Crystal  Symmetry  Case  Theory  Result  measured
Sn3Ge5Te8  Cm  -  PBEsol  heat of formation -0.2 eV/atom  -
Ag₃Ir₂Sc₃  P6̄2m  -  r²SCAN  heat of formation -0.6 eV/atom  -
Pt₂Ni₃Co₅  Amm2  shear strain of +4.5% between the [010] and [001] directions  PBEsol  magnetic moment per atom 1.1 μ_B/atom  -
BiAgCa  P6₃mc  -  r²SCAN  a-axis length 4.849 Å; unit-cell parameter c 7.839 Å; crystallographic density Dx 7.426 g cm⁻³; average distance from each atom to its closest neighbor 2.989 Å; minimum first-shell distance around Bi 2.912 Å; longest Bi bond length in the first coordination shell 3.577 Å  a = 4.802, c = 7.826 Å (powder XRD)